HSE run on orthorhombic Nb₆AgHg₃ (space group Amm2) finished: calculated band-gap energy = 0.0 eV
r²SCAN run on hexagonal KAlO₂ (space group P6₃/mmc) finished: calculated density = 3.655 g/cm³, nearest-neighbor distance averaged over all atoms = 2.125 Å, cell parameter a = 2.933 Å, lattice parameter c = 11.96 Å, ⟨d⟩ from the Al site to its 6 NNs = 1.958 Å
r²SCAN run on rhombohedral Cd₃Be₂Se₄Te (space group R3m), +2% uniaxial strain parallel to [0001] finished: average volume per atom = 25 Å³ per atom
Stillinger-Weber (force field) run on trigonal Cd₆SeTe₅ (space group P3m1) finished: average volume per atom = 33 Å³ per atom
r²SCAN run on Cs2Ag2ZrSe4 (space group P1) finished: electron effective mass = 1.23 mₑ
SCAN run on monoclinic In₂NP (space group Cm) finished: calculated band-gap energy = 0.0 eV
GGA-PBEsol run on cubic NbMoRuPt (space group F4̄3m), at the lattice parameters of NbMoRuNi finished: nearest-neighbor distance averaged over all atoms = 2.639 Å, ⟨d⟩ from the Pt site to its 8 NNs = 2.639 Å
PET-OMat-S (machine-learned potential) run on CdGaSbSe (space group R3m) finished: bulk modulus K = 42 GPa
GGA-PBEsol run on cubic NaSbF₆ (space group Fm3̄m) finished: average volume per atom = 18 Å³ per atom [experiment: volume = 17.13 Å³/atom (diffraction)]
PET-OMat-S (machine-learned potential) run on ZrNb2Si2C5 (space group P3m1), P3m1 order with 40% unlike pairs finished: average volume per atom = 13 Å³ per atom
BEEF-vdW run on orthorhombic IrCu₂Al₄ (space group Cmmm) finished: Debye temperature ΘD from the average sound velocity = 465.8 K
PET-OMat-S (machine-learned potential) run on rock-salt PbTe (space group Fm-3m), +1.2% shear strain between [110] and [001] finished: E_strained − E_unstrained = 0.158 meV per atom, shear stress component = 0.116 GPa
HSE run on LaYSn2Sb2O12 (space group P31m), +2.25% biaxial strain in the (0001) plane, other dimensions held finished: calculated direct gap Eg,dir = 3.418 eV
PET-OMAD-S (machine-learned potential) run on orthoenstatite-type MgGeO₃, (001) plane strained biaxially by -2.25%, remaining dimensions unchanged finished: lowest optical-branch frequency at the BZ center (negative for an imaginary mode) = 36.98 cm-1
BLYP run on orthorhombic FeSnPb (space group Ima2), FM spin arrangement finished: net spin moment = 0.7 Bohr magnetons per atom
MACE-MPA-0 (machine-learned potential) run on rhombohedral KBi₂NbO₆ (space group R3) finished: bulk modulus K = 69 GPa
SevenNet-l3i5 (machine-learned potential) run on cubic LaMn₂ (space group Fd3̄m) (remark: not the ground state) finished: longitudinal sound velocity vl (polycrystalline) = 3.716 km/s, polycrystalline shear wave velocity = 0.988 km/s, Debye temperature ΘD from the average sound velocity = 128.5 K
GGA-PBEsol run on tetragonal LaIrAs (space group I4₁md), -1.5% uniaxial strain parallel to [100] finished: average volume per atom = 21 Å³ per atom
EAM (force field) run on trigonal CoAl₄Cu₃ (space group P3m1) (remark: doubtful: it relaxed to a cell whose proportions differ from the given one's by over 8%) finished: elastic modulus C44 = 23.56 GPa, Poisson's ratio νH in the Hill approximation = 0.356, longitudinal sound velocity vl (polycrystalline) = 4.792 km/s, polycrystalline shear wave velocity = 2.265 km/s, Debye temperature ΘD from the average sound velocity = 313.5 K
r2SCAN+rVV10 run on monoclinic GeSe₃ (space group P2₁/m), -1.6% (001) biaxial strain finished: cell parameter a = 5.554 Å, unit-cell edge length b = 3.851 Å, lattice parameter c = 9.399 Å, calculated density = 5.315 g/cm³, nearest-neighbor distance averaged over all atoms = 2.399 Å, shortest bond length from Ge to its first coordination sphere = 2.597 Å [experiment: unstrained GeSe3 (amorphous): density = 4.355 g/cm³ (293 K)]
r²SCAN run on Ag3TeSe4 (space group Cmmm), -1% uniaxial strain along [001] finished: cell parameter a = 7.976 Å, unit-cell edge length b = 7.850 Å, lattice parameter c = 5.619 Å, calculated density = 7.242 g/cm³, nearest-neighbor distance averaged over all atoms = 2.797 Å, shortest bond length from Te to its first coordination sphere = 2.798 Å
MEAM (force field) run on L12 FePt₃ (space group Pm3̄m), +1.6% uniaxial strain parallel to [111] (remark: not the ground state) finished: E_strained − E_unstrained = 2.678 meV per atom, σ (uniaxial, tension positive) = 3.757 GPa
PET-MAD-S 1.6 (machine-learned potential) run on tetragonal Al₅PSb₄ (space group I4̄), 4.5 GPa finished: average volume per atom = 26 Å³ per atom
GGA-PBEsol run on monoclinic FrRbK₂Cl₄ (space group P2/m) finished: bulk modulus K = 17 GPa
r²SCAN run on trigonal In₃AlNAs₃ (space group P3m1) (remark: doubtful: the k-mesh, or the interpolation on it, may be too coarse) finished: shortest bond length from In to its first coordination sphere = 2.165 Å
r²SCAN run on orthorhombic SbGaO₃ (space group Pnma) finished: calculated density = 6.943 g/cm³, nearest-neighbor distance averaged over all atoms = 2.014 Å, cell parameter a = 5.697 Å, unit-cell edge length b = 7.640 Å, lattice parameter c = 5.263 Å, ⟨d⟩ from the Ga site to its 6 NNs = 2.038 Å
GGA-PBEsol run on rhombohedral B₂Al₅P₇ (space group R3m), 2 GPa finished: electron effective mass = 0.37 mₑ
HSE run on monoclinic Ag₇Ni₃ (space group C2/m) (remark: doubtful: it includes the strain energy of another functional's geometry) finished: formation enthalpy = 0.1 eV/atom
PBEsol+SOC run on orthorhombic Ni₃Fe (space group Pmmm) finished: mean density of states in a window of roughly ±0.2 eV centred on EF = 1.046 states/eV per atom, largest local magnetic moment (spin contribution) = 2.700 Bohr magnetons, largest magnitude of the atomic orbital moment μL = 0.055 Bohr magnetons [experiment: Ni3Fe (phase not stated): ordered moment = 2.97 μB (for Fe, ordered alloy, order about 0.9 assumed, neutron diffraction)]
DFT-LDA run on trigonal Ag₂PtF₆ (space group P3̄m1) finished: formation enthalpy = -1.3 eV/atom
N12 run on cubic ZrTiCo₂ (space group Fm3̄m) finished: net spin moment = 0.3 Bohr magnetons per atom
r2SCAN+rVV10 run on monoclinic Cr₃AgSe₈ (space group C2/m), opposite spins on successive (010) layers finished: largest local magnetic moment (spin contribution) = 3.091 Bohr magnetons